Al3BN2P2 (P-4m2), +1.6% biaxial strain in the (001) plane
functional: HSE06
ε⊥ (normal to the (001) plane): -1.729 %

Fr2MgZnI6 (francium magnesium zinc iodide) (P-3m1, No. 164)
functional: DD-r2SCANH
calculated min. direct gap: 4.326 eV

In4NP2Sb (P-4m2, No. 115)
functional: PBEsol+D3
calculated Eg: 0.0 eV

chalcopyrite zinc silicon phosphide (I-42d, No. 122)
functional: PET-OMat-S (machine-learned potential)
orientation-averaged phonon thermal conductivity at 300 K: 25.34 W/(m·K)
κL (⊥ c, 300 K): 25.32 W/(m·K)
κL along the c axis at 300 K: 25.38 W/(m·K)
Tr(κL)/3 at 300 K with zero isotopic mass variance: 26.29 W/(m·K)

Y2S (yttrium sulfide) (P4/nmm, No. 129)
functional: LDA
volume per atom: 24 Å³ per atom

ScNaSSe (R3m)
functional: SevenNet-l3i5 (machine-learned potential)
lowest zone-center optical phonon frequency (negative if imaginary): 78.42 cm⁻¹

Cd3MgSeTe3 (Pmm2)
functional: HSE06
calculated min. direct gap: 1.782 eV

Al3Zn2Sn (P4/mmm)
functional: HSE06
mean density of states in a window of roughly ±0.2 eV centred on EF: 0.320 states/eV per atom

K2YTlI6 (R3)
functional: MVS
orientationally averaged effective hole mass (harmonic average): 1.520 m_0

CoFeB2 (cobalt iron boride) (Amm2, No. 38)
functional: PBEsol
ν_VRH: 0.302
longitudinal wave speed cL in a polycrystal: 8.254 km s⁻¹
speed of sound (shear waves, polycrystal): 4.395 km s⁻¹
Debye temperature from elastic wave velocities: 742.7 K

MnP-type platinum silicide, uniaxial strain ∥ [001]: -1%
functional: r2SCAN+SOC
mean density of states in a window of roughly ±0.2 eV centred on EF: 0.226 states/eV per atom
E_strained − E_unstrained: 0.989 meV atom⁻¹
uniaxial stress (+ tensile, − compressive): -2.175 GPa

CsBiS2 (cesium bismuth sulfide) (R-3m, No. 166)
functional: r2SCAN
average electron effective mass: 0.26 m_0

calcium pyrovanadate (P-1, No. 2), uniaxial strain ∥ [010]: +3%
functional: r2SCAN
total (electronic + ionic) dielectric constant: 14

Hf-Ag-Au compound Hf6Ag5Au (Cmm2, No. 35)
functional: PET-OMat-S (machine-learned potential)
formation energy from the elements: -0.2 eV/atom

Be2Zn3SSe4 (R3m, No. 160), at p = 6 GPa
functional: r2SCAN
(V − V0)/V0: -6.885 %

Ba-Sr-Ag-In compound BaSr3Ag4In4 (Pm, No. 6)
functional: PBEsol
mean density of states in a window of roughly ±0.4 eV centred on EF: 0.593 states/eV per atom
Voigt–Reuss–Hill shear modulus: 14.48 GPa
Hill Young's modulus EH: 39.13 GPa
ν_VRH: 0.351
longitudinal wave speed cL in a polycrystal: 3.096 km s⁻¹
speed of sound (shear waves, polycrystal): 1.483 km s⁻¹

kagome iron germanide
functional: MACE-MPA-0 (machine-learned potential)
remark: without LO-TO splitting
highest optical phonon frequency at Γ: 324 cm⁻¹
experiment: FeGe (cubic B20, P213): highest zone-centre phonon 290 cm⁻¹ (single crystal, far-infrared reflectivity)

SrCaHf2N4 (P4mm)
functional: PBEsol
remark: without LO-TO splitting
highest optical phonon frequency at Γ: 743 cm⁻¹

Hf2V3Ni (R-3m), on the lattice of Ta2V3Ni
functional: vdW-DF2
mean density of states in a window of roughly ±0.2 eV centred on EF: 1.024 states/eV per atom

PtSi2 (platinum silicide) (Pnnm, No. 58)
functional: HSE06
mean density of states in a window of roughly ±0.4 eV centred on EF: 0.243 states/eV per atom
highest zone-center phonon frequency of the computed cell: 472.4 cm⁻¹

VPdNi2Ge2 (P4mm)
functional: LDA
volume per atom: 13 Å³ per atom

NiGeO3 (R3c, No. 161)
functional: PBEsol
remark: not the ground state
Voigt–Reuss–Hill shear modulus: 108.1 GPa
Hill Young's modulus EH: 277.8 GPa
second-order elastic constant C11: 379.1 GPa
second-order elastic constant C12: 159.9 GPa
second-order elastic constant C13: 138.8 GPa
second-order elastic constant C33: 316.9 GPa

Hf3Mo (Immm)
functional: PET-MAD-S 1.6 (machine-learned potential)
Voigt–Reuss–Hill shear modulus: 57.52 GPa
Hill Young's modulus EH: 147.5 GPa
ν_VRH: 0.282
longitudinal wave speed cL in a polycrystal: 3.844 km s⁻¹
speed of sound (shear waves, polycrystal): 2.117 km s⁻¹
Debye temperature from elastic wave velocities: 257.0 K

rutile GeO2 (P42/mnm), +1.8% shear strain between [001] and [100]
functional: MACE-MPA-0 (machine-learned potential)
E_strained − E_unstrained: 1.363 meV atom⁻¹
shear component of the stress tensor: 2.489 GPa

SrIn2P2 (R-3m)
functional: r2SCAN
formation energy from the elements: -0.8 eV/atom

Ca2LaRuO6 (calcium lanthanum ruthenium oxide) (P-1, No. 2), lattice fixed to that of Ba2LaRuO6
functional: SevenNet-l3i5+D3(BJ) (machine-learned potential)
remark: doubtful: the cells may differ in a second way, such as a distortion that only some of them made, so their differences needn't come from the stated change; without LO-TO splitting
highest optical phonon frequency at Γ: 595 cm⁻¹

V2RuNiSn2 (I-42d)
functional: PBEsol
formation energy from the elements: -0.1 eV/atom

PtNiSi (P3m1), +3.6% uniaxial strain along [1-100]
functional: WC
mean density of states in a window of roughly ±0.2 eV centred on EF: 0.407 states/eV per atom

ZnSiN2 (I-42d), +2% biaxial strain in the (110) plane
functional: LDA
remark: without LO-TO splitting
highest optical phonon frequency at Γ: 861 cm⁻¹

Cd2HgZnSe4 (cadmium mercury zinc selenide) (Pmm2, No. 25)
functional: OFR2
formation energy from the elements: -0.6 eV/atom

La4N2Te3 (C2/c, No. 15), lattice fixed to that of La4N2Se3
functional: N12-SX
calculated Eg: 1.6 eV

Rb2PdSe2 (rubidium palladium selenide) (Immm, No. 71)
functional: GW (G₀W₀@r2SCAN)
calculated Eg: 2.2 eV